With PET-OMat-S (machine-learned potential), we obtain for RbZnP (P4/nmm) a volume of 25.3 Å³/atom.

With sX-LDA, we obtain for La2O2Pt (I4/mmm) a calculated band gap of 1.31 eV.

With LDA, we obtain for TiMoGe2Si2 (Amm2) (+1% uniaxial strain along [001]) a volume of 14.2 Å³/atom.

Calculations on CaPdO3 (P6322) with GGA-PBEsol yield a lowest optical phonon at the zone centre (negative if imaginary) of 103.6 cm⁻¹, a mean electronic relative permittivity of 5.480, a long-wavelength refractive index (mean over directions) of 2.341 and a birefringence (extraordinary less ordinary index) of 0.707.

Calculations on Al2As2InP (I-4m2) with M05 yield a calculated band gap of 2.90 eV.

Calculations on delafossite CuGaO2 (R-3m) with GGA-PBEsol yield a bulk modulus of 167 GPa. When CuGaO2 (R-3m) is measured, the bulk modulus is 202 GPa (delafossite, powder).

With r2SCAN+SOC, we obtain for AuBa (P63/mmc) a volume of 41.3 Å³/atom. Experimentally, AuBa (Pnma) has a volume of 32.83 Å³/atom (diffraction).

Calculations on F6NO2V (Cmmm) (under an applied pressure of 1 GPa) with vdW-DF2 (remark: without LO-TO splitting) yield a highest zone-center phonon frequency of 2191 cm-1.

Calculations on D022 MoNi3 (I4/mmm) with r²SCAN yield a resistivity from phonons at 300 K (in the basal plane) of 14.62 μΩ cm, a resistivity from phonons at 300 K (along c) of 60.04 μΩ cm, an electron-phonon coupling constant λ of 0.386 and an electrons' mean free path at 300 K of 5.144 nm.

Calculations on Sc4Zr (I4/m) with BEEF-vdW yield a formation energy of 0.03 eV/atom.

With SevenNet-0 (machine-learned potential), we obtain for BBaO3 (P1) a volume of 16.5 Å³/atom.

Calculations on super-Cmcm indium antimonide with HSE yield a calculated band gap of 0.00 eV. Experimentally, InSb (ZnS type, F-43m) has a band gap of 0.17 eV (298 K).

With HISS, we obtain for FeMn4 (I4/m) (in the FeNi4 lattice) (remark: doubtful: it relaxed to a cell whose proportions differ from the given one's by over 8%) a density of states within about 0.2 eV of the Fermi level of 0.400 states/eV per atom, a spin polarisation near the Fermi level of -47.83 % and a largest spin moment on one atom of 3.859 μB.

With HSE, we obtain for aluminum antimonide (F-43m) (-3.6% biaxial (001) strain at constant perpendicular cell length) a lowest optical phonon at the zone centre (negative if imaginary) of 344.8 cm⁻¹.

Calculations on IrLiIn2 (Fm-3m) with TPSS yield a volume of 17.1 Å³/atom. When it is measured, the volume is 16.88 Å³/atom (diffraction).

With r²SCAN, we obtain for CrCuPdPt (F222) a volume of 13.9 Å³/atom.

With HSE06+BSE, we obtain for monoclinic magnesium tungstate (+0.8% equibiaxial strain in (001)) a binding energy of the lowest direct exciton of 1.026 eV, an energy of the lowest bright exciton of 4.022 eV and a refractive index at 589 nm with excitons of 2.201. When unstrained MgWO4 (P2/c) is measured, the refractive index is 2.2027 (at 633 nm, greatest principal value, prism coupler).

With r²SCAN, we obtain for ZrWGeSi3 (P4mm) a density of 7.826 g/cm³, a mean distance to the nearest neighbour of 2.650 Å, a lattice constant a of 3.271 Å, a lattice constant c of 8.566 Å and a mean distance from the Zr site to its 10 nearest neighbours of 2.866 Å.

With r2SCAN-L, we obtain for Ba2Ge2RhRu (P-4m2) (remark: doubtful: it includes the strain energy of another functional's geometry) a formation energy of -0.59 eV/atom.

With r²SCAN, we obtain for KAg3TiSe4 (P-43m) (remark: without LO-TO splitting) a highest zone-center phonon frequency of 320 cm-1.

With WC, we obtain for GaN4Sb3 (P3m1) (remark: doubtful: it includes the strain energy of another functional's geometry) a formation energy of 0.41 eV/atom.

With HSE03, we obtain for As3HfHgLa (P21/m) a calculated band gap of 0.00 eV.

With GGA-PBEsol, we obtain for Ir2Mg3RhSi3 (P-62m) a formation energy of -0.53 eV/atom.

Calculations on GaHf4P (I422) with r2SCAN+D3(BJ) yield a density of states within about 0.2 eV of the Fermi level of 0.351 states/eV per atom.

With HISS+SOC, we obtain for TaNbC (Fmmm) a lowest optical phonon at the zone centre (negative if imaginary) of -101.1 cm⁻¹.

Calculations on B4InP4Sb (I-4) with DD-r2SCANH yield a calculated smallest direct gap of 2.157 eV.

Calculations on KS2Y (R-3m) (-1% equibiaxial strain in (11-20)) with r²SCAN yield a lowest optical phonon at the zone centre (negative if imaginary) of 110.7 cm⁻¹, a mean electronic relative permittivity of 4.457 and a long-wavelength refractive index (mean over directions) of 2.111.

With GGA-PBEsol, we obtain for Cu2Si2Y (I4/mmm) (remark: without LO-TO splitting) a highest zone-center phonon frequency of 457 cm-1.

Calculations on SbSeZr (Immm) with MACE-MPA-0 (machine-learned potential) (remark: without LO-TO splitting) yield a highest zone-center phonon frequency of 218 cm-1.

Calculations on nickel niobate (C2/m) with PBEsol+U yield a net magnetic moment of 0.22 μB/atom.

With r²SCAN, we obtain for Al4InLa2Zn3 (Amm2) a volume of 20.8 Å³/atom.

Calculations on GaPSSe3 (P1) with GGA-PBEsol yield a hole mass (harmonic mean over directions) of 0.594 m_e, a shear modulus (Hill average) of 14.70 GPa, a Young's modulus (Hill average) of 36.02 GPa, a Poisson's ratio (Hill average) of 0.225 and a longitudinal speed of sound in a polycrystal of 3.156 km/s.